Calculated properties

We ran HSE06 hybrid DFT on a neutral Te vacancy in WMoSe3Te [P3m1] (24-atom cell) and found that its calculated largest eigenvalue gap in the neighborhood of the Fermi level is 0.747 eV and its calculated gap between the highest occupied and lowest unoccupied levels is 0.747 eV.
When Sc₂AlN₃ [P-3m1] is calculated with DFT (PBE), the calculated largest eigenvalue gap in the neighborhood of the Fermi level is 0.431 eV and the calculated gap between the highest occupied and lowest unoccupied levels is 0.431 eV.
When Sb substituting for Ti in rhombohedral BaTiO3 [R3m] (1 in 7) is calculated with DFT (PBE), the calculated largest eigenvalue gap in the neighborhood of the Fermi level is 2.287 eV and the calculated gap between the highest occupied and lowest unoccupied levels is 0.000 eV. Measurements on undoped BaTiO3 (perovskite, P4mm) find a band gap of 3.3 eV (approximate).
When Y_La in RbLaS₂ [R-3m] (1 of 7 replaced) is calculated with r2SCAN meta-GGA, the calculated largest eigenvalue gap in the neighborhood of the Fermi level is 2.956 eV and the calculated gap between the highest occupied and lowest unoccupied levels is 2.956 eV. In the lab, RbLaS2 (R-3m) shows an optical gap of 3.84 eV (at room temperature, from photoluminescence excitation spectra, on an Eu-doped single crystal).
We ran DFT (PBEsol) on tetragonal WO₃ [P4/ncc] and found that its calculated largest eigenvalue gap in the neighborhood of the Fermi level is 1.034 eV and its calculated gap between the highest occupied and lowest unoccupied levels is 1.034 eV. Measurements on WO3 (monoclinic, P21/c) find a band gap of 2.8 eV.
When ordered InP₀.₅As₀.₅ [P-4m2] is calculated with PBEsol+D3(BJ), the calculated largest eigenvalue gap in the neighborhood of the Fermi level is 0.321 eV and the calculated gap between the highest occupied and lowest unoccupied levels is 0.321 eV.
We ran HSE06@PBE on neutral V_Te in Ga₂S₂Te [I4₁md] (supercell of 40 atoms) and found that its calculated largest eigenvalue gap in the neighborhood of the Fermi level is 1.806 eV and its calculated gap between the highest occupied and lowest unoccupied levels is 1.806 eV.
When neutral V_Mg in wurtzite MgTe [P6₃mc] (supercell of 36 atoms) is calculated with SCAN, the calculated largest eigenvalue gap in the neighborhood of the Fermi level is 2.525 eV and the calculated gap between the highest occupied and lowest unoccupied levels is 0.000 eV. As measured, undoped MgTe (β, wurtzite, P63mc) has a band gap of 3.49 eV (direct).
We ran PBE0+D3(BJ)-ATM on a neutral O vacancy (next to 2 Ga) in Sc2InGaO6 [Cm] (30-atom cell) and found that its calculated largest eigenvalue gap in the neighborhood of the Fermi level is 4.394 eV and its calculated gap between the highest occupied and lowest unoccupied levels is 4.394 eV.
We ran DFT (PBEsol) on neutral Sn_Ge (site 1 of 2) in SnGeSiN₄ [Pm] (supercell of 28 atoms) and found that its calculated largest eigenvalue gap in the neighborhood of the Fermi level is 1.550 eV and its calculated gap between the highest occupied and lowest unoccupied levels is 1.550 eV.
We ran HSE03 on Sb_Ti in ordered inverse spinel Zn₂TiO₄ (1 of 4 replaced) and found that its calculated largest eigenvalue gap in the neighborhood of the Fermi level is 3.018 eV, its calculated gap between the highest occupied and lowest unoccupied levels is 0.425 eV, its M_tot per cell is 1 μB and its highest spin magnetic moment among all atomic sites is 0.594 μB. Experimentally, undoped Zn2TiO4 (cubic inverse spinel, Fd-3m) has an optical gap of 3.44 eV (direct Tauc plot, phase assigned within multiphase powder, diffuse reflectance Tauc plot).
When a neutral O vacancy in Bi2O2Se [I4/mmm] (25-atom cell) is calculated with DFT (PBEsol), the calculated largest eigenvalue gap in the neighborhood of the Fermi level is 0.575 eV and the calculated gap between the highest occupied and lowest unoccupied levels is 0.575 eV.
When ordered Mg₀.₅Zn₀.₅Se [P3m1] is calculated with HSE06@PBE, the calculated largest eigenvalue gap in the neighborhood of the Fermi level is 2.748 eV and the calculated gap between the highest occupied and lowest unoccupied levels is 2.748 eV.
When Mg4CdZnO6 [P-3m1] is calculated with HSE03, the calculated largest eigenvalue gap in the neighborhood of the Fermi level is 3.578 eV and the calculated gap between the highest occupied and lowest unoccupied levels is 3.578 eV.
We ran HSE06 hybrid DFT on Sr_Y in LaYO₃ [R32] (1 of 6 replaced) and found that its calculated largest eigenvalue gap in the neighborhood of the Fermi level is 5.206 eV, its calculated gap between the highest occupied and lowest unoccupied levels is 0.000 eV, its M_tot per cell is 1 μB and its highest spin magnetic moment among all atomic sites is 0.177 μB.
When neutral V_O (site 2 of 4) in Zr₂HfSiO₈ [Cmm2] (supercell of 24 atoms) is calculated with AM05, the calculated largest eigenvalue gap in the neighborhood of the Fermi level is 1.267 eV and the calculated gap between the highest occupied and lowest unoccupied levels is 0.165 eV.